With PBEsol, we obtain for antifluorite Na2O (at 2.5 GPa) an atomic volume of 13.4 Å^3/atom. As measured, Na2O (Fm-3m) at ambient pressure has a volume of 14.25 Å³/atom (diffraction). With LDA, we obtain for hcp Zn in P63/mmc, #194 (+3% biaxial strain in the (11-20) plane) a density of states within about 0.2 eV of the Fermi energy of 0.220 states/eV per atom, an avg. Fermi velocity vF of 13.45 10⁵ m/s, an E_strain of 15.05 meV atom⁻¹ and a mean biaxial stress (tension positive) of 5.482 GPa. With LDA, we obtain for RhAl3 in Pm-3m, #221 (remark: without LO-TO splitting) a maximum zone-center phonon frequency (no LO-TO splitting) of 370 cm-1. With r2SCAN, we obtain for NbRh3 in Pm-3m, #221 an elastic stiffness coefficient c44 of 192.6 GPa, an intraband plasma frequency ωp (isotropic average) of 5.716 eV, a directionally averaged resistivity–mean free path product of 9.608 10⁻¹⁶ Ω m², a νH of 0.258, a polycrystalline longitudinal sound velocity of 6.479 km s⁻¹ and a polycrystalline transverse sound velocity of 3.699 km s⁻¹. Calculations on AlB2-type ScB2 in P6/mmm (at 10 GPa) with PBEsol yield a Debye temperature from elastic wave velocities of 1172 K. Measurements on ScB2 (P6/mmm) at ambient pressure find a Debye temperature of 550 K (calorimetric, low temperature, acoustic modes only convention, low-temperature heat capacity). Calculations on gamma-TiAl in P4/mmm with PBEsol yield a (ρλ)_ab of 8.037 10⁻¹⁶ Ω m² and a bulk resistivity × MFP, c direction of 10.11 10⁻¹⁶ Ω m². Calculations on RuB2 in Fddd, #70 with optB88-vdW (remark: doubtful: it includes the strain energy of another functional's geometry) yield an enthalpy of formation of -0.12 eV/atom. Calculations on LiMg in P4/mmm (1 + 1 superlattice) with PW91 yield an atomic volume of 20.2 Å^3/atom. Calculations on cubic K3Sb with PBEsol yield a me* of 0.12 m_0. With PET-MAD-S 1.6 (machine-learned potential), we obtain for GaP (at 2 GPa) an atomic volume of 19.7 Å^3/atom. In the lab, GaP (F-43m) at ambient pressure shows a volume of 20.24 Å³/atom (diffraction). Calculations on PdSbS in P213, #198 (on the lattice of NiSbS) with HSEsol yield a theoretical E_gap of 0.00 eV. Calculations on Al3GaSb4 in P-43m with PET-OMAD-S (machine-learned potential) yield a polycrystalline longitudinal sound velocity of 4.322 km s⁻¹, a polycrystalline transverse sound velocity of 2.503 km s⁻¹ and a Debye temperature from elastic wave velocities of 269.2 K. With PBEsol, we obtain for Ta2GeSi3 in P4mm, #99 (on the lattice of W2GeSi3) a mean nearest-neighbour distance of 2.605 Å and a ⟨dNN⟩ (Ta site, 10-fold coordination) of 2.638 Å. Calculations on CdTe (-0.5% biaxial strain in the (110) plane) with r2SCAN+D4 yield a mh* (harmonic average over directions) of 0.209 m_0, an E_strain of 0.469 meV atom⁻¹ and a mean biaxial stress (tension positive) of -0.331 GPa. When unstrained CdTe (zincblende, F-43m) is measured, the hole mass is 0.66 m_e. With PBEsol, we obtain for BeZnS2 in P3m1, #156 (+3% uniaxial strain along [0001]) a theoretical minimum direct band gap of 2.809 eV. With PBEsol, we obtain for LaNi2Si2 in I4/mmm, #139 a cell parameter a of 4.072 Å, a unit-cell edge length c of 9.572 Å, a mass per unit volume of 6.539 g/cm³ and a mean nearest-neighbour distance of 2.487 Å. In experiments on LaNi2Si2 (I4/mmm), a = 4.112, c = 9.712 Å (polycrystal, Guinier powder X-ray diffraction).